WC predicts that TaMn2In (space group P4/mmm) (nonmagnetic calculation) has a calculated band gap of 0.00 eV.

r2SCAN gives Ca2Ag7AuP4 (space group Pm) (+2.4% equibiaxial strain in (001)) a longest distance from P to its first shell of neighbours of 2.726 Å and a strain normal to the (001) plane of -2.213 %.

SevenNet-l3i5 (machine-learned potential) gives KLaO2 (space group P63/mmc) an elastic constant C44 of 16.69 GPa, a Poisson's ratio (Hill average) of 0.300, a longitudinal speed of sound in a polycrystal of 4.872 km/s, a transverse speed of sound in a polycrystal of 2.605 km/s and an elastic Debye temperature of 324.5 K.

PBEsol gives MgNiGa5 (space group P4/mmm) a bulk modulus of 76 GPa.

In the lab, unstrained C2Cl2FNS (P212121) shows a volume of 20.56 Å³/atom (193 K, diffraction). PET-MAD-S 1.6+D3(BJ) (machine-learned potential) gives C2Cl2FNS (space group P212121) (+3.6% equibiaxial strain in (001)) a volume of 20.7 Å³ per atom.

r2SCAN+SOC predicts that Ba2UMnS6 (space group Fm-3m) (uniaxial ε_[110] = +1.5%, ε⊥ = 0) has a magnetic moment of 0.49 μB per atom.

LDA gives Cr3Co (space group Pm-3n) (-0.8% uniaxial strain along [001]) (remark: doubtful) an energy relative to the unstrained cell of 0.973 meV/atom and a uniaxial stress, positive in tension of -3.743 GPa.

PBEsol predicts that SrFe2Se4 (space group I4/m) (+2.4% biaxial strain in the (001) plane, other dimensions held) has a magnetic moment of 0.19 μB per atom.